Simulation summary

Q: What does SevenNet-l3i5 (machine-learned potential) give for ordered Sn0.5Si0.5C (space group P6_3mc, #186)?
A: The shear modulus (VRH average) is 90.72 GPa, the Hill Young's modulus E_H is 227.6 GPa, the C11 is 278.6 GPa, the C12 is 113.3 GPa, the C13 is 65.05 GPa and the C33 is 345.8 GPa.

Q: What does DFT (PBE) give for InGaPAs (space group R3m, #160) (uniaxial strain ε = +0.75% along [11-20]) (remark: doubtful: the gap is so narrow that the bands may be crossed or inverted)?
A: The calculated E_g is 0.13 eV.

Measurements on unstrained LiGaS2 (Pna21) find a band gap of 3.93 eV (300 K, optical absorption).
Q: What does HSE06 hybrid DFT give for LiGaS2 (space group P-3m1, #164) ((0001) biaxial strain, ε_∥ = +3%, ε_⊥ = 0)?
A: The calculated E_g is 2.41 eV.

In the lab, unstrained NdPt5 (P6/mmm) shows a = 5.346, c = 4.392 Å (diffraction).
Task: estimate the DFT (PBE) result for CaCu5-type NdPt5 (uniaxial strain ε = +1% along [0001]).
Answer: lattice parameter a 5.399 angstrom, unit cell dimension c 4.477 angstrom, mass density 16.45 g/cm³, mean nearest-neighbor separation 2.778 angstrom, shortest Nd nearest-neighbour distance 3.117 angstrom and distance from Nd to its farthest first-shell neighbor 3.507 angstrom

Task: estimate the DFT (PBE) result for defect chalcopyrite ZnGa2Se4 (space group I-4).
Answer: hole effective mass (harmonic mean over directions) 0.318 m_0

Task: estimate the SevenNet-0 (machine-learned potential) result for MoSi2-type Au2Al (space group I4/mmm).
Answer: minimum optical phonon frequency ω_min at the Γ point (imaginary modes negative) 46.89 1/cm

Q: What does r2SCAN meta-GGA give for LaMn2O4 (space group C2/c, #15)?
A: The magnetization M is 0.00 μB/atom.

Q: What does MACE-MPA-0 (machine-learned potential) give for Sc2TiBiO6 (space group R3, #146)?
A: The heat of formation is -2.91 eV/atom.

When unstrained LaHg2 (P6/mmm) is measured, the volume is 25.83 Å³/atom (diffraction).
Task: estimate the PET-OMat-S (machine-learned potential) result for LaHg2 (space group P6/mmm, #191) (ε_biax = -2% in the (0001) plane).
Answer: average volume per atom 26.9 A^3/atom

Q: What does PBE+D3(BJ) give for WTaSe2Te2 (space group P3m1, #156)?
A: The average volume per atom is 22.8 A^3/atom.

Measurements on Ni3TeO6 (R3) find a highest zone-centre phonon of 693 cm⁻¹ (single crystal, 4 K, polarized Raman).
Q: What does DFT (PBEsol) give for Ni3TeO6 (space group R3, #146) (remark: not the ground state; without LO-TO splitting)?
A: The highest-frequency Γ mode without LO–TO splitting is 571 1/cm.

Task: estimate the DFT (PBE) result for La2CoAlO6 (space group P4/mmm, #123).
Answer: lattice parameter a 5.384 angstrom, unit cell dimension c 3.815 angstrom, mass density 6.902 g/cm³ and mean nearest-neighbor separation 2.058 angstrom